[DFT (PBEsol)] Nb4Al2CN (P-3m1): density of states within about 0.2 eV of the Fermi level = 0.404 states/eV per atom, shear modulus (Hill average) = 99.19 GPa, Young's modulus (Hill average) = 251.3 GPa, elastic constant C11 = 279.0 GPa, elastic constant C12 = 71.35 GPa, elastic constant C13 = 166.0 GPa
[DFT (r2SCAN)] L12 LuAl3 (Pm-3m): density of states within about 0.2 eV of the Fermi level = 0.296 states/eV per atom, mean Fermi velocity = 8.206 10⁵ m/s
[DFT (r2SCAN)] Rb (Im-3m): density of states within about 0.2 eV of the Fermi level = 0.826 states/eV per atom, mean Fermi velocity = 8.180 10⁵ m/s, Drude plasma energy (mean over directions) = 3.826 eV, resistivity times mean free path, ρλ (mean over directions) = 26.40 10⁻¹⁶ Ω m²; vs experiment: plasma energy = 3.65 eV (from optical plasma edge, core polarisation neglected)
[DFT (PBE)] L11 PtCu (R-3m), at p = 1.5 GPa: density of states within about 0.2 eV of the Fermi level = 0.428 states/eV per atom, mean Fermi velocity = 7.381 10⁵ m/s
[DFT (PBEsol)] HfTaC2 (P4/nmm): density of states within about 0.2 eV of the Fermi level = 0.261 states/eV per atom, shear modulus (Hill average) = 220.1 GPa, Young's modulus (Hill average) = 528.9 GPa, elastic constant C11 = 566.4 GPa, elastic constant C12 = 203.7 GPa, elastic constant C13 = 109.9 GPa; vs experiment: HfTaC2 (alloy, Fm-3m): Young's modulus = 523.8 GPa
[AM05] delta-tungsten mononitride (P-6m2), in the unit cell of WC: density of states within about 0.2 eV of the Fermi level = 0.490 states/eV per atom, mean Fermi velocity = 7.175 10⁵ m/s
[DFT (LDA)] Ru2CuNi (P3m1): density of states within about 0.2 eV of the Fermi level = 1.038 states/eV per atom, mean Fermi velocity = 3.263 10⁵ m/s
[DFT (r2SCAN)] aluminium (I41/amd): density of states within about 0.2 eV of the Fermi level = 0.462 states/eV per atom, mean Fermi velocity = 14.61 10⁵ m/s, Drude plasma energy (mean over directions) = 12.67 eV, Drude plasma energy (in the basal plane) = 12.39 eV, Drude plasma energy (along c) = 13.23 eV, resistivity times mean free path, ρλ (mean over directions) = 4.912 10⁻¹⁶ Ω m²; vs experiment: Al (Fm-3m): plasma energy = 14.98 eV, plasma energy = 12.5 eV (Drude fit to optical data), plasma energy = 14.8 eV, product of resistivity and mean free path = 7.6 10⁻¹⁶ Ω m² (single crystal, by Fuchs' model, residual resistivity against thickness)
[DFT (LDA)] rock-salt scandium monoantimonide: density of states within about 0.2 eV of the Fermi level = 0.188 states/eV per atom, mean Fermi velocity = 6.907 10⁵ m/s, Drude plasma energy (mean over directions) = 3.160 eV, resistivity times mean free path, ρλ (mean over directions) = 34.91 10⁻¹⁶ Ω m²
[rVV10] TaVN2 (P-6m2): density of states within about 0.2 eV of the Fermi level = 0.084 states/eV per atom
[DFT (PBEsol)] rock-salt LuS (Fm-3m): density of states within about 0.2 eV of the Fermi level = 0.406 states/eV per atom, mean Fermi velocity = 9.551 10⁵ m/s, Drude plasma energy (mean over directions) = 7.430 eV, resistivity times mean free path, ρλ (mean over directions) = 9.086 10⁻¹⁶ Ω m²
[DFT (PBE)] rock-salt yttrium monosulphide, +2% strain along [110], no Poisson relaxation: density of states within about 0.2 eV of the Fermi level = 0.472 states/eV per atom, mean Fermi velocity = 8.375 10⁵ m/s, Drude plasma energy (mean over directions) = 6.616 eV, resistivity times mean free path, ρλ (mean over directions) = 10.22 10⁻¹⁶ Ω m², energy relative to the unstrained cell = 3.472 meV/atom, uniaxial stress, positive in tension = 2.744 GPa
[DFT (PBEsol)] Ru3Mo (P4/mmm), in the unit cell of W3Mo: density of states within about 0.2 eV of the Fermi level = 1.866 states/eV per atom, elastic constant C11 = 273.5 GPa, elastic constant C12 = 16.74 GPa, elastic constant C13 = 256.7 GPa, elastic constant C33 = 2.67 GPa, elastic constant C44 = 113.7 GPa
[DFT (PBEsol)] HfNbSi2 (P4/mmm): density of states within about 0.2 eV of the Fermi level = 0.617 states/eV per atom, mean Fermi velocity = 3.994 10⁵ m/s, shear modulus (Hill average) = 52.69 GPa, Young's modulus (Hill average) = 140.6 GPa, elastic constant C11 = 209.6 GPa, elastic constant C12 = 171.6 GPa
[DFT (PBE)] Ti2YN (P63/mmc): density of states within about 0.2 eV of the Fermi level = 1.088 states/eV per atom
[DFT (r2SCAN)] RuNbN2 (P-6m2): density of states within about 0.2 eV of the Fermi level = 0.956 states/eV per atom, mean Fermi velocity = 2.492 10⁵ m/s, Drude plasma energy (mean over directions) = 4.281 eV, Drude plasma energy (in the basal plane) = 3.888 eV, Drude plasma energy (along c) = 4.976 eV, resistivity times mean free path, ρλ (mean over directions) = 7.774 10⁻¹⁶ Ω m²
[DFT (PBE)] Cr3Si-type V3Ge: density of states within about 0.2 eV of the Fermi level = 1.456 states/eV per atom
[PW91] tetragonal zirconium(II) hydride: density of states within about 0.2 eV of the Fermi level = 0.223 states/eV per atom, mean Fermi velocity = 4.122 10⁵ m/s
[DFT (r2SCAN)] niobium gallium carbide MAX phase: density of states within about 0.2 eV of the Fermi level = 0.417 states/eV per atom
[DFT (PBE)] tetragonal YC2 (I4/mmm): density of states within about 0.2 eV of the Fermi level = 0.255 states/eV per atom, mean Fermi velocity = 9.338 10⁵ m/s
[DFT (r2SCAN)] TaTiMo (P3m1), in the unit cell of TaWMo: density of states within about 0.2 eV of the Fermi level = 1.018 states/eV per atom, Drude plasma energy (mean over directions) = 5.054 eV, Drude plasma energy (in the basal plane) = 4.713 eV, Drude plasma energy (along c) = 5.676 eV, resistivity times mean free path, ρλ (mean over directions) = 8.352 10⁻¹⁶ Ω m², resistivity times mean free path, ρλ (in the basal plane) = 9.453 10⁻¹⁶ Ω m²
[DFT (PBEsol)] B1 titanium(IV) carbide: density of states within about 0.2 eV of the Fermi level = 0.151 states/eV per atom, mean Fermi velocity = 5.580 10⁵ m/s, Drude plasma energy (mean over directions) = 3.598 eV, resistivity times mean free path, ρλ (mean over directions) = 23.51 10⁻¹⁶ Ω m²
[WC] BaFe2P2 (I4/mmm): density of states within about 0.2 eV of the Fermi level = 0.506 states/eV per atom
[DFT (PBE)] RuPtAgGa (F-43m): density of states within about 0.2 eV of the Fermi level = 0.920 states/eV per atom, mean Fermi velocity = 3.403 10⁵ m/s